Within optB88-vdW, InBN₂ (P-6m2) is found to have a volume of 12.4 Å³/atom. TiSiC2 (P3m1) (+3.6% biaxial strain in the (0001) plane) was studied in GGA-PBE, where its volume equals 12.4 Å³/atom. Within MACE-MPA-0 (machine-learned potential), ordered Ca₀.₅Sr₀.₅SnO₃ (I-42m) is found to have a volume of 13.3 Å³/atom. SiC (P-6m2) was studied in PET-OMAD-S (machine-learned potential), where its volume equals 8.9 Å³/atom. In experiments on SiC (R3m), the volume is 10.35 Å³/atom (diffraction). Within PBE+U, K₃LiVO₄ (C2/c) is found to have a volume of 16.8 Å³/atom. CoPdNiSi₆ (Imm2) ([010] axis strained uniaxially by -1.6%) was studied in MACE-MPA-0 (machine-learned potential), where its volume equals 14.1 Å³/atom. Within r²SCAN+rVV10, MoAsBr (R3m) (at a pressure of 2 GPa) is found to have a volume of 19.9 Å³/atom. Within GGA-PBEsol, D022 MoAl₃ is found to have a volume of 14.9 Å³/atom. As measured, MoAl3 (Cm) has a volume of 15.11 Å³/atom (diffraction). In4Sb3As (P-43m) was studied in MACE-MPA-0 (machine-learned potential), where its volume equals 34.5 Å³/atom. TaV6N7 (R-3) was studied in PET-OMat-S (machine-learned potential), where its volume equals 9.2 Å³/atom. K₂SnO₃ (Pnma) (+1.5% biaxial strain parallel to (100)) was studied in MACE-MPA-0 (machine-learned potential), where its volume equals 19.0 Å³/atom. When unstrained K2SnO3 (Pnma) is measured, the volume is 17.66 Å³/atom (diffraction). Within GGA-PBE, pyrochlore Lu₂Ti₂O₇ (-1% biaxial strain parallel to (001)) is found to have a volume of 11.5 Å³/atom. beta-Ti₃Au (Pm-3n) was studied in PET-MAD-S 1.6 (machine-learned potential), where its volume equals 16.6 Å³/atom. Measurements on it find a volume of 16.54 Å³/atom (diffraction). Within GGA-PBE, Cs₂PbSnBr₆ (P4/mmm) is found to have a volume of 42.4 Å³/atom. BaSi (Cmcm) was studied in GGA-PBEsol, where its volume equals 30.5 Å³/atom. Measurements on it find a volume of 30.97 Å³/atom (diffraction). Within LDA, face-centered cubic Ag is found to have a volume of 16.1 Å³/atom. Experiment gives it a volume of 17.05 Å³/atom (293 K, diffraction). ordered PdNiSi₀.₅Ge₁.₅ (Pm) was studied in GGA-PBEsol, where its volume equals 14.2 Å³/atom. Within GGA-PBE, Mg₄ZrN₄ (P-43m) (+1% biaxial strain parallel to (001)) is found to have a volume of 13.6 Å³/atom. Hf₂CN (P4/mmm) was studied in r²SCAN, where its volume equals 12.0 Å³/atom. cubic SrTiO3 (Pm-3m) was studied in GGA-PBEsol, where its volume equals 11.9 Å³/atom. Experiment gives it a volume of 11.85 Å³/atom (diffraction). CdHgZn3S5 (R3m) (+0.8% biaxial strain in the (0001) plane) was studied in PET-OMat-S (machine-learned potential), where its volume equals 22.9 Å³/atom. WHf₂SiO₈ (Pm) (at a pressure of 1.5 GPa) was studied in r²SCAN, where its volume equals 10.9 Å³/atom. Within GGA-PBEsol, AgPd₂FeO₄ (C2/m) (-3% biaxial strain parallel to (001)) is found to have a volume of 12.0 Å³/atom. Within PET-OMat-S (machine-learned potential), NiMnSSe (R3m) is found to have a volume of 15.6 Å³/atom. Within rev-vdW-DF2, HfMoS₄ (P-6m2) is found to have a volume of 19.5 Å³/atom. Within SCAN, SrSn₂ (P6/mmm) is found to have a volume of 32.5 Å³/atom. Within GGA-PBEsol, ordered SrHf₀.₅Zr₀.₅O₃ (Pmm2) (at a pressure of 9 GPa) is found to have a volume of 13.3 Å³/atom. Within LDA, ordered MoSe₁.₅Te₀.₅ (P3m1) is found to have a volume of 20.7 Å³/atom. ordered Sn₀.₁Si₀.₄Ge₀.₅ (I-4m2) was studied in GFN1-xTB (tight binding), where its volume equals 24.0 Å³/atom. CdMnTe2 (P-3m1) was studied in PET-OMat-S (machine-learned potential), where its volume equals 26.8 Å³/atom. Within GGA-PBEsol, monoclinic HfO₂ (P2₁/c) (-0.75% biaxial strain parallel to (001)) is found to have a volume of 11.2 Å³/atom. In the lab, unstrained HfO2 (P21/c) shows a volume of 11.53 Å³/atom (diffraction). FeNiB₂ (I-4m2) (-4.5% biaxial strain parallel to (110)) was studied in MACE-MPA-0 (machine-learned potential), where its volume equals 7.4 Å³/atom.